DFT results

According to HSE06 hybrid DFT, tetragonal K2AgF5 (P4/mmm, tetragonal) (remark: doubtful: it relaxed to a cell whose proportions differ from the given one's by over 8%) has a calculated band-gap energy of 1.55 eV.
Experiment gives BaSe3 (P-421m) a band gap of 1.6 eV (powder, optical absorption edge). According to r²SCAN+rVV10, orthorhombic barium triselenide (Cmcm, orthorhombic) has a calculated band-gap energy of 0.26 eV.
According to GGA-PBEsol, monoclinic MnSbO2I (P21/m, monoclinic) (remark: not the ground state) has a calculated band-gap energy of 1.22 eV.
Measurements on unstrained ZnS0.5Te0.5 (alloy) find a band gap of 2.36 eV. At the DD-PBE0 level, tetragonal ordered ZnS0.5Te0.5 (P-4m2, tetragonal) (+1.6% uniaxial deformation along [001]) shows a calculated band-gap energy of 1.73 eV.